Q: What does DFT (PBE) give for ordered In₀.₅Ga₀.₅P (P-4m2, tetragonal) (on the lattice of InGaAs2)?
A: The lowest optical-branch frequency at the BZ center (negative for an imaginary mode) is 83.14 cm-1.

Task: estimate the DFT (PBE) result for Ag₃Hg (Pm-3m, cubic) (on the lattice of Ti3Hg).
Answer: density of states within about 0.2 eV of the Fermi energy 0.253 states/eV per atom, ⟨v_F⟩ 13.45 10⁵ m/s, G_VRH 30.36 GPa, VRH Young's modulus 83.90 GPa, c11 139.1 GPa and c12 107.6 GPa

Q: What does DFT (LDA) give for ordered W₀.₇₅Mo₀.₂₅O₃ (P4/mmm, tetragonal) (at 9 GPa)?
A: The calculated energy gap is 0.21 eV.

Q: What does SevenNet-0 (machine-learned potential) give for CuZn₂O₃ (P3m1, trigonal)?
A: The lowest optical-branch frequency at the BZ center (negative for an imaginary mode) is 38.13 cm-1.

Task: estimate the DFT (PBE) result for a two-dimensional (2D) nanosheet of AlCl₃ (+2% biaxial strain in its plane).
Answer: electron effective mass 0.66 m₀

Q: What does BLYP give for ordered W₀.₅Mo₀.₅ (P2₁/m, monoclinic)?
A: The calculated energy gap is 0.00 eV.

Task: estimate the CHGNet 0.3.0 (machine-learned potential) result for Ca₂AuAs (Fm-3m, cubic) (+1.5% biaxial strain in the (110) plane) (remark: without LO-TO splitting).
Answer: highest Γ-point phonon frequency 144 cm-1

Q: What does LAK give for BaPtPb (P-6m2) (remark: doubtful: it includes the strain energy of another functional's geometry)?
A: The enthalpy of formation is -0.65 eV per atom.

Q: What does DFT (PBE) give for ordered CdS₀.₈Se₀.₂ (R3m, rhombohedral) (at 6 GPa)?
A: The unit-cell parameter a is 4.101 Å, the length of lattice vector c is 50.30 Å, the theoretical density is 5.231 g/cm³, the mean nearest-neighbour (NN) spacing is 2.501 Å, the smallest first-neighbour distance of selenium is 2.572 Å and the largest Se–ligand distance in the first coordination shell is 2.593 Å.

Q: What does rVV10 give for GaB₃N₂Sb₂ (Pmm2, orthorhombic)?
A: The density of states within about 0.2 eV of the Fermi energy is 0.113 states/eV per atom.

Q: What does SCAN give for Sr₃ZrSn₂O₉ (Cmmm, orthorhombic) (-2% biaxial strain in the (010) plane)?
A: The hole effective mass m_h* harmonically averaged over directions is 1.195 m₀.

Task: estimate the PET-MAD-S 1.6+D3(BJ) (machine-learned potential) result for α-GaN.
Answer: c44 93.98 GPa, Hill-averaged Poisson ratio 0.260, Vickers hardness (empirical model) 16.60 GPa, longitudinal sound velocity v_l (polycrystalline) 7.415 km s⁻¹, transverse sound velocity v_t of the polycrystalline aggregate 4.221 km s⁻¹ and Θ_D (elastic) 623.1 K
In the lab, it shows a C44 of 101 GPa (wurtzite), a Poisson's ratio of 0.255 (isotropic average of measured elastic constants), a microindentation hardness of 10.2 GPa (wurtzite), a longitudinal speed of sound of 7.8 km/s (from the single-crystal elastic constants), a transverse speed of sound of 4.444 km/s (single crystal, average of measured single-crystal elastic constants) and a Debye temperature of 636 K (wurtzite, 0 K, from elastic constants, derived from measured elastic constants).

Q: What does DFT (r2SCAN) give for LiCd (Pm-3m) (at 1 GPa)?
A: The K_0 is 38 GPa.

Task: estimate the DFT (PBEsol) result for Ga₃SbBi₂ (P3m1, trigonal) (remark: doubtful).
Answer: density of states within about 0.2 eV of the Fermi energy 0.062 states/eV per atom

Q: What does DFT (PBE) give for α-Ti (-1.6% biaxial strain in the (0001) plane)?
A: The lowest optical-branch frequency at the BZ center (negative for an imaginary mode) is 127.7 cm-1.

Task: estimate the HSE06@PBE result for TlNaCl2 (R-3m).
Answer: calculated min. direct gap 4.396 eV

Q: What does DFT (PBE) give for ordered Ge₀.₇₅Si₀.₂₅ (P-4m2, tetragonal)?
A: The unit-cell parameter a is 4.012 Å, the length of lattice vector c is 5.670 Å, the theoretical density is 4.475 g/cm³, the mean nearest-neighbour (NN) spacing is 2.446 Å, the smallest first-neighbour distance of silicon is 2.435 Å and the largest Si–ligand distance in the first coordination shell is 2.435 Å.

Q: What does DFT (PBE) give for Pb2TiMoO6 (P4/mmm)?
A: The enthalpy of formation is -1.96 eV per atom.

Task: estimate the DFT (r2SCAN) result for InGaAlP₃ (Cm, monoclinic) (+1.6% biaxial strain in the (100) plane).
Answer: hole effective mass m_h* harmonically averaged over directions 0.269 m₀, E_strained − E_unstrained 5.820 meV per atom and average in-plane stress (tensile positive) 2.653 GPa

Q: What does PET-OMat-S+D3(BJ) (machine-learned potential) give for Cs2SnBrClI4 (I4mm) (+3% biaxial strain in the (001) plane)?
A: The volume per atom is 42.3 Å³ per atom.

Task: estimate the MACE-MPA-0 (machine-learned potential) result for MgGeO₃ (C2/m, monoclinic).
Answer: K_0 120 GPa
Experiment gives MgGeO3 (ilmenite, R-3) a bulk modulus of 195 GPa.

Task: estimate the DFT (r2SCAN) result for hexagonal close-packed Rh (-0.5% uniaxial strain along [0001]).
Answer: calculated energy gap 0.00 eV
Experimentally, unstrained Rh (Fm-3m) has a band gap of 0 eV (a metal, no gap).

Q: What does DFT (PBEsol) give for Cd₅MgS₅Se (P31m, trigonal) (remark: without LO-TO splitting)?
A: The highest Γ-point phonon frequency is 328 cm-1.

Q: What does r2SCAN+D3(BJ) give for InTaSe4 (P-6m2)?
A: The density of states within about 0.2 eV of the Fermi energy is 0.773 states/eV per atom.